Computed values

## MgWO₄ (space group Cmcm)
r2SCAN0 results
calculated energy gap: 7.23 eV
experimental value: MgWO4 (P2/c): optical gap 4.17 eV (at an unstated temperature, by ultraviolet–visible spectroscopy, on a sample made by solid-state reaction)

## Na₂ZnSiO₄ (space group C222₁)
HSE06@PBE results
calculated energy gap: 5.08 eV